orthorhombic Ce-Rh-Cu compound CeRhCu (space group Pnma, No. 62)
functional: the Hubbard-I limit (on PBEsol, with multiplets scaled to measurement)
f-ion oxidation state (Hubbard-I): 3
Hubbard-I excitation energy for fⁿ → fⁿ⁺¹ + valence-band hole: 4.4 eV

orthorhombic U₄BeSi₃ (uranium beryllium silicide) (space group Pmm2, No. 25)
functional: the Hubbard-I limit (on PBEsol, with multiplets scaled as the lanthanides' are)
f-ion oxidation state (Hubbard-I): 3
Hubbard-I excitation energy for fⁿ → fⁿ⁺¹ + valence-band hole: 3.4 eV

hexagonal EuZnSi (europium zinc silicide) (space group P6₃/mmc, No. 194)
functional: the Hubbard-I limit (on PBEsol, with multiplets scaled to measurement)
f-ion oxidation state (Hubbard-I): 2

monoclinic U₂TaWN₆ (uranium tantalum tungsten nitride) (space group C2/m, No. 12)
functional: the Hubbard-I limit (on PBEsol, with multiplets scaled as the lanthanides' are)
f-ion oxidation state (Hubbard-I): 4
Hubbard-I excitation energy for fⁿ → fⁿ⁺¹ + valence-band hole: 1.7 eV

cubic EuF₂
functional: the Hubbard-I limit (on PBEsol, with multiplets scaled to measurement)
f-ion oxidation state (Hubbard-I): 2

monoclinic CmAu₂Ge₂ (space group P2₁/m, No. 11)
functional: the Hubbard-I limit (on PBEsol, with multiplets scaled as the lanthanides' are)
f-ion oxidation state (Hubbard-I): 3
Hubbard-I excitation energy for fⁿ → fⁿ⁺¹ + valence-band hole: 3.2 eV

rhombohedral La-Sm-Mg-Cu compound La₁₃Sm₃Mg₄Cu₄ (space group R3m, No. 160)
functional: the Hubbard-I limit (on PBEsol, with multiplets scaled to measurement)
f-ion oxidation state (Hubbard-I): 3
Hubbard-I excitation energy for fⁿ → fⁿ⁺¹ + valence-band hole: 0.5 eV

orthorhombic U₄As₃N₄ (space group Amm2, No. 38)
functional: the Hubbard-I limit (on PBEsol, with multiplets scaled as the lanthanides' are)
f-ion oxidation state (Hubbard-I): 4
Hubbard-I excitation energy for fⁿ → fⁿ⁺¹ + valence-band hole: 1.7 eV

tetragonal WEu₂O₂N₂ (space group I4/mmm, No. 139)
functional: the Hubbard-I limit (on PBEsol, with multiplets scaled to measurement)
f-ion oxidation state (Hubbard-I): 2

trigonal EuMg₂As₂ (europium magnesium arsenide) (space group P3̄m1, No. 164)
functional: the Hubbard-I limit (on PBEsol, with multiplets scaled to measurement)
f-ion oxidation state (Hubbard-I): 2

tetragonal EuFe₂P₂ (europium iron phosphide) (space group I4/mmm, No. 139)
functional: the Hubbard-I limit (on PBEsol, with multiplets scaled to measurement)
f-ion oxidation state (Hubbard-I): 2

orthorhombic Ba₂EuO₃ (barium europium oxide) (space group Cmcm, No. 63)
functional: the Hubbard-I limit (on PBEsol, with multiplets scaled to measurement)
f-ion oxidation state (Hubbard-I): 2